First-principles data

Calculations on CuSc3P2Te2 in P-4m2, tetragonal with DFT-PBEsol (remark: without LO-TO splitting) yield a maximum zone-center phonon frequency (no LO-TO splitting) of 389 1/cm.
In the lab, NbO (cubic, Pm-3m) shows a density of 7.3 g/cm³ (theoretical density). With DFT-r2SCAN, we obtain for NbO in R-3m a volumetric mass density of 8.323 g/cm³, a mean nearest-neighbor separation of 2.269 Å, a lattice parameter a of 2.815 Å, a length of lattice vector c of 9.498 Å and a mean Nb-site bond distance (CN = 6) of 2.269 Å.
Calculations on InAl2P2As in P3m1, trigonal ((10-10) biaxial strain, ε = +4.5%) with PET-MAD-S 1.6 (machine-learned potential) yield an E(ε) − E(0) of 38.73 meV per atom and an average of the two in-plane principal stresses (tension taken as positive) of 5.769 GPa.
With DFT-r2SCAN, we obtain for Ta8Si3C in P-3m1, trigonal a volume per atom of 17 Å3/atom.
With DFT-r2SCAN, we obtain for AlBNP in Pmc21, orthorhombic a computed band gap Eg of 1.1 eV.
Calculations on CuAlSiSe4 in I-4 with DFT-HSE06 yield a computed band gap Eg of 3.1 eV.
With vdW-DF, we obtain for La2Rh2Ag in P2/m, monoclinic ((001) biaxial strain, ε = +2.4%) a density of states within about 0.2 eV of the Fermi energy of 0.623 states/eV per atom.
Experimentally, unstrained Pd (Fm-3m) has a volume of 14.71 Å³/atom (diffraction). With rSCAN, we obtain for Pd in Fm-3m (-0.8% uniaxial strain along [111]) a volume per atom of 15 Å3/atom.
With WC, we obtain for PbSiS2Se2 in C2, monoclinic (constrained to the GeSiS2Se2 lattice) a computed band gap Eg of 0.3 eV.
Calculations on scandium monotelluride in P63/mmc, hexagonal ((0001) biaxial strain, ε = +1.6%) with DFT-r2SCAN yield a strain along the (0001) plane normal of -1.625 %.
With LMBJ, we obtain for Cd2Al2SiGeN6 in P1, triclinic a directional harmonic mean hole mass ⟨1/mh*⟩⁻¹ of 1.657 m_e.
With DFT-r2SCAN, we obtain for GdSnN in P4/nmm, tetragonal (at a pressure of 2 GPa) (remark: without LO-TO splitting) a maximum zone-center phonon frequency (no LO-TO splitting) of 539 1/cm.
With TASK, we obtain for NaSnH in P21/m, monoclinic a directional harmonic mean hole mass ⟨1/mh*⟩⁻¹ of 0.242 m_e.
Calculations on SrCaMgTeO6 in Cm with DFT-PBEsol yield a volume per atom of 12 Å3/atom.
With DFT-PBEsol, we obtain for lutetium orthotantalate in I41/a, tetragonal a directional harmonic mean hole mass ⟨1/mh*⟩⁻¹ of 1.870 m_e and an energy difference ΔE with respect to the C2/c phase of 13.82 meV per atom.
Calculations on GaAsO3 in R3m with DFT-PBEsol yield an elastic constant C44 of 8.88 GPa.
When KTaO3 (Pm-3m) is measured, the electronic permittivity is 4.3 (single crystal, infrared reflectivity) and the refractive index is 2.24 (cubic, single crystal, at 623 nm). Calculations on potassium tantalum oxide in Pm-3m, cubic with DFT-PBEsol yield an ε∞ (isotropic average) of 5.452, a mean long-wavelength refractive index of 2.335 and an optical birefringence (extraordinary minus ordinary) of 0.000.
With PET-MAD-S 1.6 (machine-learned potential), we obtain for V4SnB2Se in P-6m2, hexagonal a volume per atom of 13 Å3/atom.
With SevenNet-l3i5 (machine-learned potential), we obtain for Lu2InSn3O6 in C2/m, monoclinic ((010) biaxial strain, ε = -2%) an E(ε) − E(0) of 9.555 meV per atom and an average of the two in-plane principal stresses (tension taken as positive) of -4.889 GPa.
With MACE-MPA-0 (machine-learned potential), we obtain for Hf4CuC2S in P-6m2 a lowest zone-center optical phonon frequency (negative if imaginary) of 42.46 1/cm.
With DFT-r2SCAN, we obtain for Nb2GaC MAX phase in P63/mmc (+1.6% biaxial strain in the (10-10) plane) (remark: without LO-TO splitting) a maximum zone-center phonon frequency (no LO-TO splitting) of 637 1/cm.
With PET-MAD-S 1.6 (machine-learned potential), we obtain for Ag2SnSeTe2 in Cmc21, orthorhombic a lowest zone-center optical phonon frequency (negative if imaginary) of 21.53 1/cm, a mean κ_lat (T = 300 K) of 0.573 W/m·K and an orientation-averaged phonon thermal conductivity at 300 K for isotopically pure material of 0.574 W/m·K.
With DFT-r2SCAN, we obtain for MgRh2NiC in P4/mmm, tetragonal ((110) biaxial strain, ε = -0.8%) a density of states within about 0.2 eV of the Fermi energy of 0.241 states/eV per atom, an E(ε) − E(0) of 1.756 meV per atom and an average of the two in-plane principal stresses (tension taken as positive) of -2.899 GPa.
Calculations on boron antimonide in R-3m, rhombohedral with r2SCAN+rVV10 yield a density of states within about 0.2 eV of the Fermi energy of 0.043 states/eV per atom.